crystal & symmetry & functional & average volume per atom [Å^3/atom] & experiment \\
\hline
La8Pb5Sn & I-4, tetragonal & WC & 33.5 & - \\
ordered SnTe1.5Se0.5 & Cm, monoclinic & PBE+D3(BJ) & 28.7 & - \\
ordered In0.25Ga0.75As0.5Sb0.5 & Pm, monoclinic & LDA & 26.3 & - \\
WMo3C4 & Imm2 & PET-MAD-S 1.6 (machine-learned potential) & 10.4 & - \\
AlAs3In5P2Sb & P1, triclinic & PBE & 28.4 & - \\
rutile molybdenum dioxide & P4_2/mnm, tetragonal & CHGNet 0.3.0 (machine-learned potential) & 12.2 & volume 11.02 Å³/atom (diffraction) \\
spinel magnesium scandium selenide & - & PET-OMat-S (machine-learned potential) & 25.4 & - \\
ordered PbSe0.5S0.5 & P4/mmm, tetragonal & SevenNet-0 (machine-learned potential) & 28.6 & - \\
Br10ClIRb12 & C2/m, monoclinic & PBEsol & 34.1 & - \\
Al2LaPb2 & P-3m1, trigonal & LDA & 26.7 & - \\
ordered Zn0.75Cd0.25O & P-43m, cubic & PBE & 13.4 & - \\
CuSe4Zr2 & Fd-3m, cubic & GFN1-xTB (tight binding) & 23.3 & - \\
N6Nb3Ta2V & P3, trigonal & SCAN & 11.0 & - \\
CuIrNi2 & Pmmm, orthorhombic & PW91 & 12.1 & - \\
carbon & Fd-3m, cubic & revPBE & 5.7 & volume 5.67 Å³/atom (323 K, diffraction) \\
ordered Mg0.5Cd0.5ZnSiO4 & C2, monoclinic & PBEsol & 11.9 & - \\
ordered Hf0.5Zr0.5O2 & P2_1, monoclinic & PBE & 11.9 & - \\
NbS5Te3W3 & Cm, monoclinic & PBE+D3(BJ) & 20.3 & - \\
WGeSi & I4mm & SevenNet-l3i5 (machine-learned potential) & 14.5 & - \\
ordered GaS0.25Se0.75 & Cm, monoclinic & r²SCAN+D3(BJ) & 23.8 & - \\
cubic cesium lead trichloride & Pm-3m, cubic & PBE & 37.8 & volume 35.22 Å³/atom (diffraction) \\
CoNiSi2 & P2_1, monoclinic & SevenNet-0 (machine-learned potential) & 11.2 & - \\
ordered Ge0.5Si0.5O2 & Pmn2_1, orthorhombic & SevenNet-l3i5 (machine-learned potential) & 8.8 & - \\
SiGeN2O & Cc & MACE-MPA-0+D3(BJ) (machine-learned potential) & 12.9 & - \\
ordered In0.8Al0.2As & Cm, monoclinic & PBE & 28.4 & - \\
chalcopyrite cadmium silicon arsenide & - & PBE+D3 & 24.1 & - \\
1T-HfS2 & P-3m1 & SevenNet-0+D3(BJ) (machine-learned potential) & 21.4 & - \\
CSi3Ta4 & Pm-3m, cubic & MACE-MPA-0 (machine-learned potential) & 14.8 & - \\
Si2CGe & Pmn21 & MACE-MPA-0 (machine-learned potential) & 15.5 & - \\
AlGa2Li3O5S & P1, triclinic & SevenNet-0 (machine-learned potential) & 10.1 & - \\
silicon dioxide & Cc, monoclinic & SevenNet-0 (machine-learned potential) & 15.8 & volume 14.65 Å³/atom (diffraction) \\
monoclinic gallium(II) telluride & - & SevenNet-l3i5+D3(BJ) (machine-learned potential) & 28.9 & volume 29.94 Å³/atom (diffraction) \\